Simulation summary

According to PBE0, neutral interstitial Li in RbNaIrF₆ in P312 (simulation box of 27 atoms) has a calculated largest energy gap near the Fermi level of 3.337 eV, a calculated energy gap between occupied and unoccupied states of 0.650 eV, a M_tot per cell of 2 μ_B and a largest on-site spin moment of 0.424 μ_B.
According to DFT-HSE06, substitutional Al on the Zn site (site 5 of 8) in Zn₈SeTe₇ in P3m1 (1/24 substitution) (remark: doubtful: the k-mesh, or the interpolation on it, may be too coarse) has a calculated largest energy gap near the Fermi level of 1.287 eV.
According to DFT-PBEsol, a neutral Zn monovacancy (site 2 of 4) in Mg₄Zn₄S₇Se in P3m1 (simulation box of 48 atoms) (remark: doubtful: the moment doesn't fit the electron count, so bands are partly filled on this k-mesh) has a calculated largest energy gap near the Fermi level of 1.688 eV and a calculated energy gap between occupied and unoccupied states of 0.000 eV.
According to DFT-PBEsol, Cd substituting for Al (next to 1 As and 3 P) in Ga5Al2P4As3 in R3m (1 in 6) has a calculated largest energy gap near the Fermi level of 0.930 eV and a calculated energy gap between occupied and unoccupied states of 0.000 eV.
At the DFT-HSE06 level, ZnTiNb₂O₈ in P2 shows a calculated largest energy gap near the Fermi level of 4.137 eV and a calculated energy gap between occupied and unoccupied states of 4.137 eV.
According to DFT (LDA), P substituting for Sb in Bi3SbS2Te4 in Pm (1 in 4) has a calculated largest energy gap near the Fermi level of 0.319 eV and a calculated energy gap between occupied and unoccupied states of 0.319 eV.
According to DFT-HSE06, ZnN₆ in C2 has a calculated largest energy gap near the Fermi level of 5.259 eV and a calculated energy gap between occupied and unoccupied states of 5.259 eV.
According to DFT-HSE06, neutral interstitial Li in LaGaOSe₂ in Pca2₁ (simulation box of 40 atoms) (remark: doubtful: a missing or small moment may come from starting with too little spin, or none) has a calculated largest energy gap near the Fermi level of 1.692 eV and a calculated energy gap between occupied and unoccupied states of 0.000 eV.
According to DFT-HSE06, PNO in P3₂ has a calculated largest energy gap near the Fermi level of 7.131 eV and a calculated energy gap between occupied and unoccupied states of 7.131 eV.
At the DFT-PBEsol level, substitutional B on the P site in enargite-type Cu₃PS₄ (1/4 substitution) shows a calculated largest energy gap near the Fermi level of 0.997 eV and a calculated energy gap between occupied and unoccupied states of 0.000 eV.
At the DFT-HSE06 level, neutral antisite Mn on the Y sublattice in Y₂CrMnO₆ in P2₁/c (simulation box of 40 atoms) (remark: not the ground state; doubtful: the result may owe much to the strain of another method's geometry) shows a calculated largest energy gap near the Fermi level of 0.495 eV and a calculated energy gap between occupied and unoccupied states of 0.472 eV.
According to WC, Ca₂SnO₄ in Imma has a calculated largest energy gap near the Fermi level of 2.167 eV and a calculated energy gap between occupied and unoccupied states of 2.167 eV. In the lab, Ca2SnO4 (Pbam) shows a band gap of 5.05 eV.
At the DD-PBE0 level, substitutional Sb on the S site (site 2 of 3) in Zn₆S₃Se₂Te in Cm (1/9 substitution) (remark: doubtful: the moment doesn't fit the electron count, so bands are partly filled on this k-mesh) shows a calculated largest energy gap near the Fermi level of 1.231 eV, a calculated energy gap between occupied and unoccupied states of 0.000 eV, a M_tot per cell of 0.750 μ_B and a largest on-site spin moment of 0.198 μ_B.
According to DFT-PBEsol, neutral interstitial H in KAuI₄ in P2₁/c (simulation box of 24 atoms) has a calculated largest energy gap near the Fermi level of 1.232 eV and a calculated energy gap between occupied and unoccupied states of 0.000 eV.
According to DFT-HSE06, substitutional Se on the N site (next to 1 N) in BaWN₃ in C2/m (1/18 substitution) has a calculated largest energy gap near the Fermi level of 1.204 eV and a calculated energy gap between occupied and unoccupied states of 0.000 eV.
According to DD-r2SCANH, Sr₂PAt in R3̄m has a calculated largest energy gap near the Fermi level of 2.778 eV and a calculated energy gap between occupied and unoccupied states of 2.778 eV.
According to DFT-HSE06, GaAl3N2P2 in Cm has a calculated largest energy gap near the Fermi level of 0.224 eV and a calculated energy gap between occupied and unoccupied states of 0.224 eV.
According to DFT-HSE06, a neutral Sb monovacancy (site 1 of 6) in Ga₇PSb₆ in P1 (simulation box of 28 atoms) has a calculated largest energy gap near the Fermi level of 0.306 eV and a calculated energy gap between occupied and unoccupied states of 0.000 eV.
According to DFT-HSE06, a neutral F interstitial in NaCaYF6 in P3 (27-atom cell) has a calculated largest energy gap near the Fermi level of 6.195 eV, a calculated energy gap between occupied and unoccupied states of 3.731 eV, a M_tot per cell of 1 μ_B and a largest on-site spin moment of 0.674 μ_B.
According to DD-PBE0, CuC₂N₃ in Cmcm has a calculated largest energy gap near the Fermi level of 4.034 eV and a calculated energy gap between occupied and unoccupied states of 4.034 eV.
At the DFT-PBEsol level, substitutional Ge on the Al site (site 1 of 2) in GaAl₄As₃Sb₂ in I4̄m2 (1/20 substitution) shows a calculated largest energy gap near the Fermi level of 0.563 eV and a calculated energy gap between occupied and unoccupied states of 0.000 eV.
At the HISS level, Ga₈P₃As₅ in Cm shows a calculated largest energy gap near the Fermi level of 2.244 eV and a calculated energy gap between occupied and unoccupied states of 2.244 eV.
According to DD-PBE0, CrVO4-type InPO₄ has a calculated largest energy gap near the Fermi level of 6.053 eV and a calculated energy gap between occupied and unoccupied states of 6.053 eV. As measured, it has a band gap of 4.5 eV (orthorhombic).
At the HISS level, substitutional C on the N site (site 2 of 4) in Ga₂Al₅N₇ in Imm2 (dopant: C, 7.14%) (remark: doubtful) shows a calculated largest energy gap near the Fermi level of 2.079 eV.
At the DFT-HSE06 level, substitutional Cl on the O site in VOF₂ in P2₁/c (1/8 substitution) (remark: doubtful) shows a calculated largest energy gap near the Fermi level of 3.176 eV.
At the DD-RSH-CAM level, BeSiP₂ in I4̄2d shows a calculated largest energy gap near the Fermi level of 1.954 eV and a calculated energy gap between occupied and unoccupied states of 1.954 eV.
At the DFT-HSE06 level, Ruddlesden–Popper Sr₃Ti₂O₇ in I4/mmm shows a calculated largest energy gap near the Fermi level of 3.415 eV and a calculated energy gap between occupied and unoccupied states of 3.415 eV. In the lab, it shows a band gap of 3.44 eV (powder, 295 K, diffuse reflectance).
According to DFT-HSE06, Cu2Al2SeTe3 in C2 has a calculated largest energy gap near the Fermi level of 2.053 eV and a calculated energy gap between occupied and unoccupied states of 2.053 eV.
At the LC-ωPBE level, Ca6Si2O in P21/c shows a calculated largest energy gap near the Fermi level of 4.981 eV and a calculated energy gap between occupied and unoccupied states of 4.981 eV.
At the r2SCAN+rVV10 level, substitutional P on the O site (1-fold site) in SeO₂ in P2₁2₁2₁ (1/16 substitution) shows a calculated largest energy gap near the Fermi level of 1.362 eV and a calculated energy gap between occupied and unoccupied states of 1.362 eV.
According to DD-RSH-CAM, substitutional Al on the In site in In₂Ga₂SnO₈ in P1̄ (1/4 substitution) has a calculated largest energy gap near the Fermi level of 4.748 eV and a calculated energy gap between occupied and unoccupied states of 4.748 eV.
According to rVV10, substitutional Bi on the Se site in Au₂SeCl₂ in P1̄ (dopant: Bi, 25%) has a calculated largest energy gap near the Fermi level of 0.236 eV and a calculated energy gap between occupied and unoccupied states of 0.000 eV.